Simulation summary

ScNi5P in P4/mmm by HSE06 → calculated E_gap 0.00 eV
AmK3O4 in P2/c by HSE06 → calculated E_gap 2.07 eV
ScGeO in P4/nmm by HSE06 → calculated E_gap 0.00 eV
PuPm3La2N6 in C2/m by HSE06 (remark: 4f levels left out) → calculated E_gap 0.00 eV
Ca3SrN in P2_1/c by r²SCAN+rVV10 → calculated E_gap 0.00 eV
SnGa2CaO6 in R3 by HSE06 → calculated E_gap 3.89 eV
AgNbO7Se2 in Cmcm by HSE06 → calculated E_gap 2.88 eV [observed: band gap 3.12 eV (powder, 295 K, diffuse reflectance)]
spinel In2MnO4 by HSE06 → calculated E_gap 2.38 eV
Cu2MgI4 in P-42m by HSE06 → calculated E_gap 3.37 eV
CsRbKBi in F-43m by r²SCAN+rVV10 → calculated E_gap 1.01 eV
RaTiAs2O8 in C2/m by HSE06 → calculated E_gap 4.41 eV
YbAu2 in I4/mmm by HSE06 → calculated E_gap 0.00 eV
Ba2LuTcO6 in Fm-3m by r2SCAN → calculated E_gap 0.00 eV
Sc4BiP3 in P63/mmc by HSE06 → calculated E_gap 0.00 eV
Rh5CoLa8 in I-4 by r2SCAN → calculated E_gap 0.00 eV
AlFeBi2O6 in R3 by HSE06 → calculated E_gap 3.39 eV
ZnCsBP2O8 in P-1 by HSE06 → calculated E_gap 7.02 eV
Ga3MgBa in I-4m2 by r2SCAN → calculated E_gap 0.00 eV
AlSmO3 in Pnma by HSE06 (remark: 4f levels left out) → calculated E_gap 6.19 eV
paraelectric TaLiO3 by HSE06 → calculated E_gap 4.82 eV [observed: TaLiO3 (R3c): band gap 4.7 eV]
Ti4Cu3LaO12 in Im-3 by HSE06 → calculated E_gap 0.00 eV
NpAgTlSe3 in Cmcm by HSE06 → calculated E_gap 1.52 eV
ErCs3F6 in C2/m by HSE06 (remark: 4f levels left out) → calculated E_gap 8.16 eV
RbLi3Cd4F12 in Im-3 by HSE06 → calculated E_gap 5.63 eV
YCeCl5 in P2_1/m by r²SCAN+U → calculated E_gap 0.47 eV
Pt9Rh2Ru in P4/mmm by HSE06 → calculated E_gap 0.00 eV
Al2NiLa3O9 in P321 by HSE06 → calculated E_gap 0.00 eV
Ge2AsS2 in C2/m by HSE06 → calculated E_gap 0.00 eV
C12H12Cl3N2Sb in P-1 by HSE06 → calculated E_gap 3.68 eV
FeMn5Ta6 in Immm by r2SCAN → calculated E_gap 0.00 eV
BiY6S4 in Cmcm by HSE06 → calculated E_gap 0.00 eV
RhKRb2F6 in Fm-3m by HSE06 → calculated E_gap 4.72 eV